Within DFT (r2SCAN), FeCo$_2$N$_3$ in Imm2, orthorhombic is found to have a K$_0$ of 181 GPa. Within DFT (r2SCAN), Hf$_2$BN in P-6m2, hexagonal is found to have a G of 167 GPa and an elastic modulus (E) of 403 GPa. Within DFT (r2SCAN), the (10-11) surface plane of Al$_{16}$Ga$_{15}$Ge$_2$As$_{31}$ in R3m, rhombohedral is found to have a surface energy of 1.05 J/m². Within DFT (r2SCAN), Pd$_3$Mg$_2$Y in Cmmm, orthorhombic is found to have a K$_0$ of 97 GPa. Cs6Cu12ScTi2Mo2ReTe8Se12S4 in Pm was studied in DFT (r2SCAN), where its K$_0$ equals 19 GPa. The (0001) surface of SrCdHf2O6 in R-3 was studied in the study of adsorption in HSE06 (starting from r2SCAN's structures), where its F adsorption energy (HSE06) equals 2.37 eV. Within DFT (r2SCAN), DySF in P4/nmm is found to have a formation energy from the elements of -3.38 eV per atom. CuGaAl in R-3m was studied in DFT (r2SCAN), where its calculated electronic band gap equals 0.00 eV. Within r2SCAN+rVV10, Zn$_4$Ni$_3$Ta$_3$K$_6$As$_{10}$ in P-4m2, tetragonal is found to have a mean atomic volume of 22.3 Å³ per atom. Within r2SCAN+rVV10, SnYBaP$_3$ in Pnma, orthorhombic is found to have a magnetic moment per atom of 0.00 μ_B/atom. Zr$_5$ScGeN$_2$Te in Pmmn, orthorhombic was studied in a learned potential, on slabs that it relaxed and DFT didn't, where its mean surface energy γ of the equilibrium morphology (slabs relaxed by ML force field, not by DFT) equals 1.72 J/m², its percentage area of the dominant form in the equilibrium habit, from slabs optimised with a machine-learned interatomic potential and not DFT equals 25 %, its flatness of the Wulff polyhedron based on surface slabs relaxed only with a machine-learned force field equals 1.31, its equilibrium morphology elongation (slabs optimised with an ML potential, not with DFT) equals 1.17 and its Wulff shape sphericity (MLIP-relaxed slabs, no DFT relaxation) equals 0.93. Cu$_2$Cs$_3$Br$_5$ in Pnma, orthorhombic was studied in r2SCAN+rVV10, where its G equals 7 GPa and its elastic modulus (E) equals 19 GPa. The (001) surface plane of Mo$_2$Nb$_3$IrTe$_8$ in P1, triclinic (slab: large) was studied in RPBE (remark: relaxed again to a volume 11% larger than its try's), where its E$_{ads}$(H) from RPBE equals -0.23 eV, its E$_{ads}$(S) from RPBE equals -0.88 eV and its ΔE_H* − ΔE_S* (RPBE) equals 0.65 eV. Within DFT (r2SCAN), Sr3CuMgP2F3 in P-3m1 is found to have a volumetric mass density of 4.04 g/cm3, a ΔE vs. competing phases of 21 meV per atom and a cohesive energy of 4.50 eV per atom. CuCa$_4$Sr$_4$Li$_{11}$P$_4$N$_{16}$ in P1, triclinic was studied in an estimate of Ce³⁺'s light (r2SCAN+U ΔSCF and a learned potential's force constants), where its predicted Stokes shift ΔS of the Ce³⁺ activator equals 0.48 eV and its estimated FWHM of each of the two Ce³⁺ emission bands at 300 K equals 286 meV. CsCl-type AlRu was studied in DFT (PBEsol), where its G equals 115 GPa and its elastic modulus (E) equals 294 GPa. When it is measured, the shear modulus is 106 GPa (polycrystal, experimental column of Table 8) and the Young's modulus is 267 GPa. Within r2SCAN+rVV10, 6H-MgRbCl$_3$ in P6$_3$/mmc, hexagonal is found to have a hole self-trapping energy of 0.89 eV and a hole polaron level above the VBM of 2.75 eV. AgRbTe in P2$_1$3, cubic was studied in DFT (PBEsol), where its formation energy from the elements equals -0.56 eV per atom. Within DFT-LDA, HfAuIn in F-43m is found to have a calculated electronic band gap of 0.41 eV. Within DFT (r2SCAN), FeSi64 in P-43m is found to have a G of 67 GPa and an elastic modulus (E) of 164 GPa. Within DFT (r2SCAN), the (001) surface of Pd3AsS5 in P212121 is found to have a r2SCAN energy change on adsorption of H$_2$S without dissociation of -0.16 eV. Within hybrid DFT (HSE06), PtSrO$_3$ in Pnma, orthorhombic is found to have a calculated electronic band gap of 1.72 eV. GeSi$_2$C$_3$ in Cmc2$_1$, orthorhombic was studied in hybrid DFT (HSE06), where its calculated electronic band gap equals 3.23 eV. Within r2SCAN+rVV10, In$_6$Cs$_2$Ge$_3$Te$_{14}$ in P-3m1, trigonal is found to have a calculated electronic band gap of 0.77 eV.